| Compound | Space group | Case | Theory | Remark | Result | experiment |
|---|---|---|---|---|---|---|
| Ni4TeS3 | Pm, monoclinic | under uniaxial strain of -0.75% in the [100] direction | rVV10 | without LO-TO splitting | highest optical phonon frequency at Γ 335 cm⁻¹ | - |
| B5N2P2Sb | R3m, rhombohedral | - | PET-OMat-S (machine-learned potential) | - | mean atomic volume 10.6 Å3/atom | - |
| NiAuIn4 | P4/mmm | - | SevenNet-0 (machine-learned potential) | - | formation energy from the elements -0.20 eV atom⁻¹ | - |
| KLu2NbO6 | R3, rhombohedral | - | r2SCAN+D3(BJ)-ATM | doubtful: it includes the strain energy of another functional's geometry | formation energy from the elements -3.27 eV atom⁻¹ | - |
| GaAlIn2SbAs3 | Pmm2, orthorhombic | - | DFT-HSE06 | - | calculated bandgap 0.83 eV | - |
| Bi2Se3 | P2_1/m, monoclinic | - | DFT-PBEsol | - | lowest zone-centre optic mode frequency (negative when imaginary) 35.96 cm⁻¹; mean κ_lat (T = 300 K) 1.470 W m-1 K-1; lattice thermal conductivity (κ_xx + κ_yy + κ_zz)/3 at 300 K with one isotope per element 1.473 W m-1 K-1 | Bi2Se3 (tetradymite, R-3m): thermal conductivity = 2.4 W/(m K) (300 K) |
| CoRuAu2 | I-4m2, tetragonal | - | LDA (VWN) | - | density of electronic states g(E) within roughly 0.2 eV on either side of the Fermi level 1.165 states/eV per atom; average electron speed at the Fermi level 2.371 10⁵ m/s; electron spin polarization in an energy window around E_F -31.86 %; highest spin moment of any atom 1.875 μ_B | - |
| Cd4Br3Cl5 | Pm, monoclinic | - | rVV10 | - | conduction-band effective mass 0.30 m_0 | - |
| CsCuSe | Cmcm, orthorhombic | - | DFT-r2SCAN | - | longest Se–X distance (X = first-shell neighbor) 2.268 angstrom | - |
| HfGeO4 | I4_1/amd, tetragonal | - | r2SCAN+D3(BJ)-ATM | - | mean atomic volume 11.6 Å3/atom | HfGeO4 (I41/a): volume = 10.34 Å³/atom (diffraction) |
| BaSrTe2 | P4/mmm, tetragonal | under uniaxial strain of +1% in the [001] direction | PET-OMat-S (machine-learned potential) | - | total energy per atom referenced to zero strain 0.806 meV atom⁻¹; uniaxial stress (tension positive) 0.617 GPa | - |
| ScGaAlN3 | I4mm, tetragonal | pressure: 7.5 GPa | DFT-r2SCAN | - | calculated min. direct gap 1.196 eV | - |
| Sr2CdTeO6 | Fm-3m, cubic | at the lattice parameters of Ba2CdTeO6 | DFT-HSE06 | - | calculated min. direct gap 2.813 eV | unstrained Sr2CdTeO6 (P21/c): band gap = 3.8 eV (powder, diffuse reflectance) |
| RhPdZnIn | Cmm2 | - | r2SCAN+SOC | - | density of electronic states g(E) within roughly 0.4 eV on either side of the Fermi level 0.311 states/eV per atom | - |
| Cr2InGaO6 | Pm, monoclinic | - | PBEsol+SOC | - | net magnetic moment μ 0.60 μB/atom | - |
| ZrMo2N | P4/nmm, tetragonal | - | LAK | - | density of electronic states g(E) within roughly 0.2 eV on either side of the Fermi level 0.482 states/eV per atom | - |
| Zr2RuHg | P4/mmm, tetragonal | - | DFT-r2SCAN | - | lowest zone-centre optic mode frequency (negative when imaginary) 77.13 cm⁻¹ | - |
| YGa3Al2 | P-3m1, trigonal | - | DFT-PBEsol | - | density of electronic states g(E) within roughly 0.2 eV on either side of the Fermi level 0.206 states/eV per atom; orientationally averaged unscreened plasma frequency 4.574 eV; in-plane Drude plasma frequency 5.011 eV; intraband plasma frequency ω_p (E ∥ c) 3.539 eV; product of resistivity and electron mean free path, averaged over directions 23.29 10⁻¹⁶ Ω m²; resistivity–mean free path product in the basal plane 20.52 10⁻¹⁶ Ω m² | - |
| LaMg6Al2 | P4/mmm, tetragonal | - | DFT-PBEsol | - | mean atomic volume 23.1 Å3/atom | - |
| LiTiPdAl | F-43m, cubic | - | PET-MAD-S 1.6+D3(BJ) (machine-learned potential) | - | mean atomic volume 14.1 Å3/atom | - |
| CoCu5 | P4/mmm, tetragonal | at the lattice parameters of CoPt5 | DFT-r2SCAN | without LO-TO splitting | highest optical phonon frequency at Γ 134 cm⁻¹ | - |
| LaHgAsO | P4/nmm, tetragonal | - | DFT-PBEsol | - | mean atomic volume 20.0 Å3/atom | - |
| PtZr2S3Se3 | P3m1 | - | DFT-r2SCAN | - | calculated bandgap 0.53 eV | - |
| Ni3Si | Pm-3m | +6.75% shear strain between [110] and [001] | WC | - | lowest zone-centre optic mode frequency (negative when imaginary) 176.8 cm⁻¹ | - |
| WHfMo2S8 | P-6m2 | on the lattice of WTiMo2S8 | HSE06+D3(BJ) | - | density of electronic states g(E) within roughly 0.4 eV on either side of the Fermi level 0.076 states/eV per atom | - |
| Cs2CdTe2 | Ibam, orthorhombic | - | DFT-r2SCAN | - | conduction-band effective mass 0.26 m_0 | - |
| MoPt2-type VNi2 | - | -1.6% (001) biaxial strain | MEAM (force field) | doubtful: it relaxed to a cell whose proportions differ from the given one's by over 8% | lowest zone-centre optic mode frequency (negative when imaginary) 217.5 cm⁻¹ | - |
| NiAgBi4 | P4/mmm, tetragonal | - | PBEsol+DMFT | - | max. long-lived d moment (PM state) 0.064 μ_B; highest instantaneous on-site magnetic moment of the d electrons 0.959 μ_B; m*/m_band 1.131 | - |
| InGa4As2Sb3 | Imm2, orthorhombic | +2% (001) biaxial strain, out-of-plane dimension fixed | DFT-PBEsol | without LO-TO splitting | highest optical phonon frequency at Γ 233 cm⁻¹ | - |
| ZnSiN2 | I-42d | -1% biaxial strain in the (001) plane | HSE06+BSE | - | real part of the complex refractive index at 589 nm with excitonic effects 2.329 | ZnSiN2 (Pna21): refractive index = 2.179 (film, at 676.4 nm, in the basal plane, TE min guided mode, assumed to be n_x) |
| NaPtPS2O2 | Ima2, orthorhombic | - | DFT-r2SCAN | - | density 3.671 g/cm^3; mean nearest-neighbour distance 1.911 angstrom; lattice parameter a 11.18 angstrom; b-axis length 8.332 angstrom; lattice parameter c 6.704 angstrom; average distance from S to its 2 nearest neighbors 2.170 angstrom | - |
| Ga3AlSb2As2 | Fmm2 | - | DFT-r2SCAN | - | density 5.061 g/cm^3; mean nearest-neighbour distance 2.528 angstrom; lattice parameter a 8.356 angstrom; b-axis length 8.356 angstrom; lattice parameter c 11.83 angstrom; average distance from the Sb site to its 4 nearest neighbors 2.621 angstrom | - |